First-principles data

Q: What does PBEsol give for a (110) film of Ti2VSn (about 12 Å thick (on the ordered crystal's own axes))?
A: The work function φ is 4.53 eV.

Task: estimate the PBEsol result for the ordered Cs₀.₅Na₂.₅Bi(112̄0) surface [P3m1, #156] (13.6 Å thick) (remark: doubtful).
Answer: work function φ 3.12 eV

Q: What does N12 give for the Rh₂Ga₂Ge(101̄0) surface [P3̄m1, #164] (14.3 Å thick)?
A: The work function φ is 4.19 eV.

Task: estimate the rMGGAC result for a sheet of simple hexagonal graphite (C) (1L nanosheet) (remark: doubtful).
Answer: work function φ 4.25 eV
In experiments on C (graphene, P63/mmc), the work function is 4.6 eV (monolayer).